Simulation summary

Compound; Space group; System; Functional; Remark; Result; expt.
CaScAg2; P4/mmm; -; DFT (PBEsol); -; net spin moment 0.00 μB/atom; -
AlB2-type MnB2; P6/mmm; -; r2SCAN meta-GGA; -; average volume per atom 7.9 Å³ per atom; volume 7.92 Å³/atom (diffraction)
Mo₂P₄O₁₅; P2₁, #4; -; r2SCAN+DMFT at 600 K with no U on the anions, paramagnetic, at long wavelengths; -; zero-frequency electronic refractive index n(0) within DMFT 1.80; -
LiPdPtSb; P4/nmm, #129; -; r2SCAN meta-GGA; -; average volume per atom 15.9 Å³ per atom; -
TiSnO₄; Cmm2, #35; -; r2SCAN meta-GGA; -; "rigidity modulus 102 GPa; Young's modulus 259 GPa"; -
ThSnNSeI; Pmmn, #59; (103) face; r2SCAN meta-GGA; -; E_surf 0.44 J/m2; -
Ra2HfO4; Pnma; -; HSE06 hybrid DFT; -; "calculated direct gap E_g^dir 4.67 eV; ρ 7.93 g cm⁻³; formation energy ΔE_cp relative to the most competing phases 152 meV per atom"; -
LaY2Ta3O12; C2/c; -; r2SCAN meta-GGA; -; "rigidity modulus 67 GPa; Young's modulus 176 GPa"; -
Mg3N2; P-3m1; -; TASK; -; calculated E_g^dir − E_g (TASK) 0.00 eV; -
Mn₆Al₆Si₅; I4/mmm, #139; -; HSE06 hybrid DFT; -; calculated VBM–CBM gap 0.00 eV; -
Sm₂Hg₂W₃O₁₂(SeO₄); P1, #1; -; r2SCAN+rVV10; -; bulk modulus 39 GPa; -
PdO₂; Pnnm, #58; -; a model fitted to full electron-phonon transport (PBEsol, on bands fitted to HSE06's, with spin-orbit coupling); -; optimised power factor S²σ for hole doping (directional mean, model calibrated on full matrix elements) 65 μW/(cm K²); -
Fe₇Ge₃S₁₃; Cc, #9; -; HSE06 hybrid DFT; -; calculated VBM–CBM gap 2.22 eV; -
GaGe2AsTe6; R3; -; HSE06 hybrid DFT; -; calculated VBM–CBM gap 0.89 eV; -
CaB₂O₄; C2/c, #15; -; r2SCAN meta-GGA; -; bulk modulus 85 GPa; -
Cs₄In₄O₇; C2, #5; -; r2SCAN meta-GGA; -; r2SCAN electronic dielectric constant 3.97; -
Sc₃O₄; Pm-3m, #221; spin-orbit: if heavy; r2SCAN meta-GGA; -; r2SCAN square-wire resistivity ρ (w = 8 nm, T = 300 K, any SOC correction included) 30.1 uOhm cm; -
Ni9In7Se4; R-3m; -; r2SCAN+rVV10; -; "rigidity modulus 43 GPa; Young's modulus 113 GPa"; -
Li₃MgB₆C₆; P312, #149; -; r2SCAN meta-GGA; -; average volume per atom 8.6 Å³ per atom; -
BiSbTe4; P3m1; -; HSE06 hybrid DFT; without spin-orbit coupling; calculated VBM–CBM gap 0.67 eV; -
LaScPd₂BiSb; P-4m2, #115; -; r2SCAN meta-GGA; -; calculated VBM–CBM gap 0.24 eV; -
cubic ZrN; -; -; r2SCAN+rVV10; -; "rigidity modulus 161 GPa; Young's modulus 403 GPa"; shear modulus 153 GPa (rock salt, average shear modulus), Young's modulus 510 GPa (fcc)
zircon-type YAsO₄; I4₁/amd, #141; -; PBEsol, Reuss's bound at 300 K; -; PBEsol Reuss bulk modulus K_R at 300 K 127.3 GPa; bulk modulus 142 GPa (zircon, powder, 300 K, high-pressure XRD)
LiMg3HgAuAl2O8; P2/m; -; r2SCAN+rVV10; -; average volume per atom 10.2 Å³ per atom; -
GeSiS₄; I-4, #82; -; DD-r2SCANH with spin-orbit coupling; -; calculated VBM–CBM gap 4.11 eV; -
ZnGa₄Se₅; P-3m1, #164; -; r2SCAN meta-GGA; -; average volume per atom 25.5 Å³ per atom; -
InCrO3; R-3; temperature: 300; Boltzmann equation in r2SCAN; -; "mean phonon Γ/ω at 300 K (r2SCAN BTE) 1.10 %; ratio of coherence conductivity κ_c to total lattice thermal conductivity κ_L at 300 K (BTE with the r2SCAN functional) 1.00 %"; -
Be₂GeS₄; I-42m, #121; -; r2SCAN+rVV10; -; net spin moment 0.00 μB/atom; -
La₂InN₃; C2/c, #15; -; r2SCANh; -; static dielectric constant κ 59.5; -
Lu₂O₃; R-3c, #167; -; r2SCAN meta-GGA; -; "ρ 9.63 g cm⁻³; formation energy ΔE_cp relative to the most competing phases 44 meV per atom; crystal binding energy relative to isolated atoms 7.20 eV/atom"; Lu2O3 (phase not stated): density 9.42 g/cm³ (cubic)
LiGa₆Si; Imm2, #44; (010) face; r2SCAN+rVV10; -; E_surf 0.82 J/m2; -
Sc2HfO5; C2/c; temperature: 300; Boltzmann equation in r2SCAN; -; "mean phonon thermal conductivity at 300 K calculated with the r2SCAN functional 8 W/mK; smallest principal value of the lattice thermal conductivity tensor at 300 K from the Boltzmann transport equation with r²SCAN 7.06 W/mK; anisotropy factor κ_lat(max)/κ_lat(min) at T = 300 K from the BTE with the r2SCAN meta-GGA 1.35; mean phonon Γ/ω at 300 K (r2SCAN BTE) 1.75 %; ratio of coherence conductivity κ_c to total lattice thermal conductivity κ_L at 300 K (BTE with the r2SCAN functional) 5.83 %"; -